Computed values

| Formula | Symmetry | Case | Theory | Remark | Result | measured |
|---|---|---|---|---|---|---|
| aqueous equilibrium [TaO(OH)3(H2O)2] + HSO3⁻ + H⁺ ⇌ [Ta(SO3)(OH)3(H2O)] + 2 H2O | - | ligand, in any protonation state: sulfite | LC-ωPBE-D3(BJ)/SMD//B3LYP-D4 with no outer waters and a literature proton hydration energy | not checked against measurements, and ωB97M-V/SMD's mean absolute error on binding constants is 8.1 log units | log10 equilibrium constant (25 °C) 11.9 | - |
| breaking of the silicon-silicon bond in Si(SiH3)2(OH)-SiH3 (a molecular model of silicon) by the H2F3⁻ ion in water | - | 3 further explicit waters, etchant at 1 mol/L, associative path | LC-ωPBE-D3(BJ)/SMD//B3LYP-D4 | this method missed its lab check | Gibbs free energy of the reactant complex relative to the separated reactants at 25 °C 20.1 kJ/mol; Gibbs activation energy ΔG‡ of TS1 measured from the separate reactants (2 H transfers with formation of the Si-F bond, 25 °C) 64.4 kJ/mol; Gibbs energy change from the separated reactants to the first intermediate (adduct) at 25 °C 47.9 kJ/mol; G(TS2) − G(separated reactants) for Si–Si cleavage with H transfer at 25 °C 99.0 kJ/mol; Gibbs free energy of the second intermediate (bond cleaved, new group on the central atom) relative to the separated reactants at 25 °C 89.5 kJ/mol; G(product complex) − G(separated reactants) at 25 °C -59.9 kJ/mol | - |
| zinc-blende ZnS | F-43m, #216 | S vacancy (V(S)), in its lowest form at each charge | DFT-HSE06 | not checked against measurements | ΔEf (q = -1, EF = E_VBM) at a hydrostatic volume change ΔV/V0 = -1.5% -172 meV; ΔEf (q = -1, EF = E_VBM) at a hydrostatic volume change ΔV/V0 = +1.5% 152 meV; ΔEf at -2% biaxial strain in the (001) plane, lowest-energy defect orientation, q = -1, EF = E_VBM -409 meV; ΔEf at +2% biaxial strain in the (001) plane, lowest-energy defect orientation, q = -1, EF = E_VBM -1 meV; change in defect formation energy at -1% strain under uniaxial stress along [110] for charge state -1, most favorable orientation, Fermi level at the VBM -127 meV; change in defect formation energy at +1% strain under uniaxial stress along [110] for charge state -1, most favorable orientation, Fermi level at the VBM -5 meV | - |
| amorphous SiO2 surface model (OH coverage = 4.1 nm⁻²) | - | band of the antisymmetric C-H stretch of CH3 bonded to N (the lower in wavenumber of 2 such; one mode per cell) at the reacting site after the step O-H* + SiMe2(NMe2)2 → O-SiMe(NMe2)2* + CH4, 1.5 nm² cell | rev-vdW-DF2 | not checked against measurements; one small patch, and a learned potential made the glass; the product may have lower forms | out-of-plane IR intensity per cell 0.8 km/mol | - |
| the aqueous cleavage of the Zr-O bond of ZrF3-OZr(OH)3 (a cluster model of ZrO2) by H3PO4 | - | 3 further explicit waters, etchant at 1 mol/L, an alternative to the lowest path found, a path on which the metal first binds the new group | LC-ωPBE-D3(BJ)/SMD//B3LYP-D4 | this method missed its lab check; the metal has fewer neighbors than in many solids, so may react far more easily than its film; the metal may hold too few waters; ωB97M-V's barriers on metals are below measured ones; forms with a further bridge, which can be much lower, were left out | largest free energy barrier at 25 °C measured from the reactants or any preceding minimum 62.3 kJ/mol | - |
| Si | - | Ni–Zn complex (Ni(i)–Zn(Si)), net spin 2 μB at charge 0 and 1 μB at charge -1 | DFT-r2SCAN | the spin is unsure; such energies were too low in their lab check | Eem^vert (e⁻ capture, initial q = 0) 0.17 eV; vertical photoionisation energy for electron release from charge state -1 0.32 eV; vertical transition energy for radiative hole capture, initial charge state -1 0.45 eV; vertical photoionisation energy for hole release from charge state 0 0.60 eV | - |
| reaction Ti(N(CH3)2)2(NH)Cl* → Ti(N(CH3)2)2(HCl)N* on N/Ti-terminated TiN(100) | - | - | RPBE//rev-vdW-DF2 | this method puts whole depositions too far uphill | ΔrE for separately adsorbed species 4.68 eV | - |
| Ge_i in amorphous Al2O3 | - | charge +1, Fermi level at mid-gap, mean over cells' lowest sites | HSE06 on r²SCAN geometries | not checked against measurements; a learned potential made the glass | solution energy relative to an isolated Ge atom -1.47 eV | - |
| rock salt Al0.67Sc0.33N with Ge on 12.5% of the cation sites and compensating vacancies on 4.17% of the cation sites | - | stress-free, one quasi-random Al24Sc16Ge6N48 cell | DFT-r2SCAN | the same calculation in r2SCAN+rVV10 missed its lab check | relative energy (wurtzite phase = 0) 173.5 meV per formula unit | - |
| anatase (TiO2) | - | Ge atom occupying a Ti lattice site (Ge(Ti)), charge 0 | DFT-r2SCAN | such values missed their lab check | O 1s core-electron binding energy shift ΔCEBE referenced to defect-free bulk (initial-state model, mean of 6 atoms at a distance of 1.9 Å from the defect centre) -0.02 eV; initial-state O 1s core-level shift ΔEB with respect to the perfect crystal for the atom at 3.9 Å from the defect centre -0.01 eV; O 1s core-electron binding energy shift ΔCEBE referenced to defect-free bulk (initial-state model, mean of 4 atoms at a distance of 4.2 Å from the defect centre) 0.06 eV | - |
| Ge(001)-(2×1)-H surface | - | reaction H* + H* → H2(g) (recombinative desorption; both atoms leave one Ge atom) with both atoms from the first of two neighbouring top atoms that aren't dimerised (GeH-H and GeH-H), 2.56 nm² cell | rev-vdW-DF2//r²SCAN+rVV10 | r2SCAN+rVV10 missed its lab check on barriers | E_act 1.50 eV; activation energy of the reverse reaction starting from the adsorbed products 0.77 eV | - |
| bare Ru(0001) | - | reaction [CH3O3S]* + Ru(tmm)(CO)3 → [CH3O3S]Ru(tmm)(CO)2* + CO (Ru(tmm)(CO)3 = tricarbonyl(trimethylenemethane)ruthenium) at a full inhibitor layer of methanesulfonic acid (bound by MeSO3H → CH3SO3* + ½ H2; 5.7 per nm²), 1.57 nm² cell | rev-vdW-DF2//r²SCAN+rVV10 | not checked against measurements; a product has no bond to the surface, and might desorb | energy change of reaction from isolated reactants to adsorbed products 0.17 eV; reaction energy from the separated reactants to the separated products 0.27 eV | - |
| trisilylamine adsorbed on amorphous InGaZnO4 with 6.9 OH per nm² | - | coverage 0.86 per nm², reacted: split into Si3NH8 (on O) and H (on Ga), 1 Si-H bond opened | RPBE-D3//r²SCAN+rVV10 | not checked against measurements; one small patch, and a learned potential made the glass; the surface is metastable, as it has a lower form; other products may be lower | reactive chemisorption energy, gas-phase reference (negative = exothermic) -1.93 eV | - |
| the gas-phase abstraction Zn(C2H5)2 + OH → Zn(CH3CH)(C2H5) + H2O | - | - | transition-state theory with Eckart tunneling on PW6B95-D3(BJ)//ωB97X-D3(BJ) | in ωB97M-V at 300 °C it's limited by collisions, so only an upper bound; overstated, as the saddle lies below the reactants | log10 rate constant (cm3 molecule-1 s-1, 100 °C, high-P limit) -9.2; log10 rate constant (cm3 molecule-1 s-1, 200 °C, high-P limit) -9.2; log10 rate constant (cm3 molecule-1 s-1, 300 °C, high-P limit) -9.2; log10 rate constant (cm3 molecule-1 s-1, 400 °C, high-P limit) -9.3 | - |
| gas-phase dissociative electron attachment e⁻ + Ge(allyl)Cl3 → GeCl3 + allyl⁻ | - | - | B2GP-PLYP-D3(BJ)//ωB97X-D3(BJ) | not checked against measurements | 0 K thermochemical limit for the reaction 2.28 eV | - |
| LaNiC2 | Amm2 | axes a < b < c | DFT-r2SCAN | - | a 4.013 Å; unit-cell parameter b 4.535 Å; cell parameter along the c axis 6.117 Å | a = 3.96, b = 4.564, c = 6.203 Å (orthorhombic Amm2, powder XRD, on the paper's own axes) |
| gaseous InMe(nPr) | - | name: methyl(propyl)indium | ωB97X-D3(BJ) | - | ZPE 3.485 eV | - |
| baddeleyite (ZrO2) | - | Sn atom occupying a Zr lattice site (Sn(Zr)), in its lowest form at each charge | HSEsol | not checked against measurements | lowest principal elastic dipole moment at charge 0 (positive sign: defect expands the lattice) -3.1 eV; second-largest principal component of the elastic dipole tensor for charge state 0 (positive if the defect expands the lattice) -0.7 eV; largest principal value of the elastic dipole tensor in charge state 0 (positive for lattice expansion) 1.7 eV | - |
| Ir(C2H5)F5(a) → Ir(C2H4)F5(a) + H(a) on the Ir(111) facet | - | - | harmonic transition-state theory on rev-vdW-DF2 | this method missed its lab check on barriers; further bonds break past the saddle | decadic logarithm of the forward rate coefficient in s⁻¹ at 200 °C 3.9; decadic logarithm of the forward rate coefficient in s⁻¹ at 300 °C 5.4; decadic logarithm of the forward rate coefficient in s⁻¹ at 400 °C 6.4; 300 °C reverse rate constant per site at unit coverages, log10(k/s⁻¹) 2.0 | - |
| HfO2 | Pca21 | vacancy of O next to a vacancy of O, charge -1, spin 1/2, on the O site with 4 Hf at a mean 2.18 Å and the O site with 4 Hf at a mean 2.18 Å, about C1 symmetry, nucleus: Hf with 6 O at 2.03 to 2.20 Å, 3.32 Å from the atom with the most spin | PBEsol on HSE06 geometries | hardly checked against measurements for such a metal; this charge is never the stable one; the electron may be partly the host's own; the orbital term is left out, and may be large; the isotropic part lacks core polarization | A_iso(¹⁷⁷Hf) 9.49 MHz; ¹⁷⁷Hf anisotropic hyperfine parameter b (A∥ = a + 2b) 1.74 MHz | - |
| CoAl | Pm-3m, #221 | Co randomly substituted for Al, 6.1 per 100 lattice sites, or 12% of the Al sites, begun with parallel moments | DFT-PBEsol | - | N(EF) 0.73 states/(eV atom) | - |
| breaking of the silicon-silicon bond in SiH2(OH)-SiF3 (a molecular model of silicon) by the HF2⁻ ion in water | - | 3 further explicit waters, etchant at 1 mol/L, associative path | DLPNO-CCSD(T)/CBS//B3LYP-D4 plus ωB97M-V/SMD solvation | this method missed its lab check; in ωB97M-V/SMD it lies below a neighboring minimum, so is no barrier from that side | ΔG_TS4 relative to the sum of the isolated reactants (H transfer, T = 25 °C) -0.4 kJ/mol | - |
| gaseous Mo(CO)5(PMe3)⁻ | - | doublet, anion of: pentacarbonyl(trimethylphosphine)molybdenum | ωB97X-D3(BJ) | more diffuse functions might bind the anion more; the ion is at best metastable | max. bond angle C-Mo-P 179 ° | - |
| α-quartz GeO2 | - | oxygen divacancy (V(O)–V(O)), charge -1, spin 1/2, about C2 symmetry, nucleus: Ge with 3 O at 1.80 to 1.82 Å, 2.74 Å from the atom with the most spin, mean of 2 alike | DD-PBE0 on HSE06 geometries | the isotropic part lacks core polarization | ⁷³Ge isotropic HF parameter a -441 MHz; anisotropic ⁷³Ge hyperfine coupling constant b (A∥ = a + 2b) -6.80 MHz | - |
| In-Ga-Zn oxide (amorphous, 10:1:1 metal atomic ratio) | - | O atom (bonded to 3 In and 1 Zn; 3.42 Å from the defect) at an O vacancy (charge 0; the missing O was bonded to 3 In; nearest metals In at 1.5 Å, In at 1.9 Å, In at 2.6 Å, In at 3.0 Å and In at 3.5 Å) | DFT-r2SCAN | such values missed their lab check; a learned potential made the glass | C_Q(¹⁷O) 2.28 MHz; asymmetry parameter of the nuclear quadrupole interaction 0.55 | - |
| reaction Rh(C2H4)2(acac)* → Rh(CH3C(O)CHC(CH2)O)(C2H4)2* + H* on Rh(111) | - | acac: acetylacetonate | harmonic transition-state theory on RPBE//rev-vdW-DF2 | it probably has a faster way to split; the reactant is unbound in this method, so this means little | decadic logarithm of the forward rate coefficient in s⁻¹ at 200 °C 8.3; decadic logarithm of the forward rate coefficient in s⁻¹ at 300 °C 9.1; decadic logarithm of the forward rate coefficient in s⁻¹ at 400 °C 9.7 | - |
| single Cs atom on free-standing ML 1H-WS2 with a pair of nearest-neighbour vacant S columns | - | - | RPBE on r²SCAN+rVV10 geometries | not checked against measurements | energy barrier for passing through the monolayer from the landing site 7.93 eV | - |
| AlN | - | Sc atom occupying an Al lattice site (Sc(Al)), neutral, 1e20 defects/cm³, averaged over directions | r²SCAN + T-matrix and Boltzmann transport | this method missed its lab check | relative reduction in κph (300 K) 42 %; increase in inverse thermal conductivity at room temperature 2.1 m K/kW | - |
| gaseous AsF4 | - | name: arsenic tetrafluoride | binary-encounter-Bethe (BEB) theory on Hartree-Fock orbitals with an ωB97M-V threshold | not checked against measurements | electron-impact total ionization cross section (TICS) at 100 eV 6.17 Å²; electron-impact total ionization cross section (TICS) at 200 eV 5.80 Å²; electron-impact total ionization cross section (TICS) at 500 eV 3.90 Å²; electron-impact total ionization cross section (TICS) at 1000 eV 2.50 Å² | - |
| the gas-phase dissociation GeMe3(SiCl3)⁺ → GeMe3 + SiCl3⁺ | - | - | ωB97M-V//ωB97X-D3(BJ) | not checked against measurements | energy change on dissociation at 0 K 2.33 eV | - |
| Ag | Fm-3m, #225 | decohesion at a (111) layer of copper atoms substituting for silver, 3.42 Cu per nm² or 1 per 4 primitive cells of the plane, neutral cell, cut between atomic planes 2.37 Å apart, with Cu in the crystal before cleaving | DFT-r2SCAN | - | Cu Bader charge 0.10 e; minimum Cu-Ag distance 2.829 Å; elongation along the sheet normal -0.12 Å | - |
| gaseous Ti(NEtMe) | - | name: (ethylmethylamido)titanium | binary-encounter-Bethe (BEB) theory on Hartree-Fock orbitals with an ωB97M-V threshold | not checked against measurements; Hartree-Fock's electronic state may differ from DFT's; a ground state's spin is unsure | electron-impact total ionization cross section (TICS) at 50 eV 14.6 Å²; electron-impact total ionization cross section (TICS) at 70 eV 15.1 Å²; electron-impact total ionization cross section (TICS) at 100 eV 14.6 Å²; electron-impact total ionization cross section (TICS) at 200 eV 11.5 Å²; electron-impact total ionization cross section (TICS) at 500 eV 6.73 Å²; electron-impact total ionization cross section (TICS) at 1000 eV 4.09 Å² | - |